Task: estimate the LDA (VWN) result for a (001)-oriented film of NiFe (about 9 Å thick ({10-10} on the underlying hexagonal axes), with Ru for the outermost Fe).
Answer: calculated band gap 0.0 eV

Task: estimate the r²SCAN result for a (11-20) slab of CaSiGe in #160 (9.7 Å film).
Answer: mean distance to the nearest neighbour 2.600 Å, distance between the film's outermost nuclei 8.186 Å and shortest distance between two atoms 2.364 Å

Q: What does r²SCAN give for NaCl-type lithium hydride?
A: The volume is 8 Å³ per atom.
When LiH (Fm-3m) is measured, the volume is 8.45 Å³/atom (diffraction).

Task: estimate the GGA-PBEsol result for Bi substituting for Ge (site 1 of 2) in SnGe3Se8 in #81 (1 in 6).
Answer: substitution energy 1.0 eV

Q: What does GGA-PBEsol give for TaNbCP in #187?
A: The elastic constant C13 is 60.09 GPa, the elastic constant C33 is 536.3 GPa, the elastic constant C44 is 65.39 GPa and the Poisson's ratio (Hill average) is 0.381.

Q: What does GGA-PBE give for a (1 1 0) slab of indium antimonide (InSb) (11.7 Å film)?
A: The electron affinity is 4.0 eV.
Experimentally, it has an electron affinity of 4.59 eV (single crystal, (110) face, photoelectric threshold minus gap).

Q: What does GGA-PBEsol give for Mg substituting for Li in gamma-lithium aluminum oxide (6.25% Mg)?
A: The lattice constant a is 5.199 Å, the lattice constant c is 6.285 Å, the mean distance from the doped site to its 4 nearest neighbours is 1.999 Å and the change in volume per atom is 1.539 %.

Q: What does PW91 give for the (11-20) surface of AlBN2 in R3m (5.7 Å film)?
A: The calculated band gap is 2.7 eV.

Task: estimate the SevenNet-l3i5 (machine-learned potential) result for YLuV2O8 in I-4.
Answer: volume 12 Å³ per atom

Task: estimate the r²SCAN result for Al substituting for Si (site 3 of 5) in Si5C2Ge3 in #8 (1 in 15) (remark: doubtful: it includes the strain energy of another functional's geometry).
Answer: substitution energy 0.3 eV

Task: estimate the PET-MAD-S 1.6 (machine-learned potential) result for MgP2O6 in C2/m.
Answer: highest zone-centre vibration of the computed cell 1281 cm⁻¹

Task: estimate the GGA-PBEsol result for a (0 0 1) slab of orthorhombic platinum silicide in #62 (11.8 Å film).
Answer: surface energy 1.7 J/m²